First-principles data

| Formula | Symmetry | Case | Method | Remark | Result | lab value |
|---|---|---|---|---|---|---|
| ordered Hf0.6Zr0.4N | C2/m | -1% [100] uniaxial strain | AM05 | - | calculated band gap 0.0 eV | - |
| β-Si3N4 | - | +2% [1-100] uniaxial strain | PBE | - | volume per atom 11 Å³/atom | unstrained Si3N4 (P63/m): volume 10.39 Å³/atom (150 K, diffraction) |
| ordered Sc0.5Al0.5N | P-6m2 | - | PBEsol | - | m_e* 0.53 mₑ | - |
| BiCo2AsO6 | Cmcm | - | PBE+U | - | lattice parameter a 8.014 Å; b lattice parameter 12.47 Å; unit-cell edge length c 5.463 Å | - |
| MnCoNi2 | Pmm2 | - | PBEsol | - | maximum first-shell Ni–neighbour separation r_max 2.490 Å | - |
| ordered HgS0.5Te0.5 | P3m1 | under biaxial strain of -0.5% in the (0001) plane | HSE06 | - | calculated band gap 0.0 eV | - |
| GeReSe4 | P3m1 | at a pressure of 0.5 GPa | PBE | - | net magnetic moment μ 0.1 Bohr magnetons per atom | - |
| SnSi2Ge3 | Cc | - | PBE+SOC | doubtful: it includes the strain energy of another functional's geometry | E_form 0.1 eV atom⁻¹ | - |
| Ruddlesden-Popper Sr2TiO4 | I4/mmm | -0.75% biaxial strain in the (100) plane | PET-MAD-S 1.6+D3(BJ) (machine-learned potential) | - | volume per atom 13 Å³/atom | unstrained Sr2TiO4 (I4/mmm): volume 13.58 Å³/atom (diffraction) |
| ordered Mg0.5Hg0.5F2 | Cmmm | under biaxial strain of -0.8% in the (100) plane | PBE | without LO-TO splitting | highest Γ-point phonon frequency 466 1/cm | - |
| La2Si2O7 | P2_1/m | - | PBEsol | doubtful: two programs disagree under PBEsol | m_e* 0.72 mₑ | - |
| ordered W0.5Mo0.5O3 | - | 2D sheet, uniaxial strain of -1% in the sheet plane, transverse to the shortest primitive vector | PBE | doubtful | ionization potential (IP) 8.7 eV | - |
| W3TaS6Te2 | P-6m2 | under biaxial strain of +1.5% in the (0001) plane | PBE+D3(BJ) | - | strain energy E_s 6.228 meV atom⁻¹; mean biaxial stress (tension positive) 3.623 GPa | - |
| AlSc2N3 | P-3m1 | - | PBE | - | bulk modulus K 211 GPa | - |
| InCu3 | P-3m1 | constrained to the Ag3In lattice | vdW-DF | doubtful | mean magnitude of the group velocity on the Fermi surface 8.931 10⁵ m/s | - |
| Zn2CdS2Se | P3m1 | under biaxial strain of -2.4% in the (0001) plane | PBEsol | - | m_e* 0.11 mₑ | - |